pyrite-type MgTe2 in Pa-3 was studied in r2SCAN0, where its calculated lowest direct bandgap equals 2.77 eV, its calculated fundamental gap including spin–orbit effects equals 2.66 eV, its calculated density equals 5.29 g/cm^3 and its E_compound − E_competing phases equals -26 meV atom⁻¹. Within DFT-HSE06, Li2CdGeO4 in Pmn21 is found to have a calculated lowest direct bandgap of 4.36 eV. Measurements on BaAl(BO3)F2 (P-62c) find an optical gap of 7.52 eV (UV absorption edge). Within DFT-HSE06, BABF in P-62c is found to have a calculated lowest direct bandgap of 8.40 eV and a calculated fundamental gap including spin–orbit effects of 8.29 eV. Within r2SCAN+U, RbCrV2O7 in P2/c is found to have a calculated lowest direct bandgap of 1.90 eV and a calculated fundamental gap including spin–orbit effects of 1.87 eV. Sc2GeO5 in C2/c was studied in DFT-r2SCAN, where its calculated lowest direct bandgap equals 5.04 eV. Within DFT-HSE06, Zn4TeSe3 in R3m is found to have a calculated lowest direct bandgap of 1.52 eV. CuSiAsS in R3m was studied in DFT-HSE06, where its calculated lowest direct bandgap equals 1.32 eV and its calculated fundamental gap including spin–orbit effects equals 0.98 eV. Within DFT-HSE06, BeHCl in Cmc21 is found to have a calculated lowest direct bandgap of 7.04 eV. Within DFT-HSE06, Te2SeO7 in Pmn21 is found to have a calculated lowest direct bandgap of 4.62 eV and a calculated fundamental gap including spin–orbit effects of 4.42 eV. Within r2SCANh, Sn(PO4)(OH) in P-1 is found to have a calculated lowest direct bandgap of 5.16 eV, a calculated fundamental gap including spin–orbit effects of 5.16 eV, a calculated density of 4.16 g/cm^3 and an E_compound − E_competing phases of 10 meV atom⁻¹. Within DFT-HSE06, CdSnSbP in Cc is found to have a calculated lowest direct bandgap of 0.59 eV. In experiments on Gd2MoO6 (C2/c), the band gap is 3.28 eV (powder, absorption edge from reflection spectrum). Gd2MoO6 in C2/c was studied in DFT-HSE06, where its calculated lowest direct bandgap equals 3.46 eV.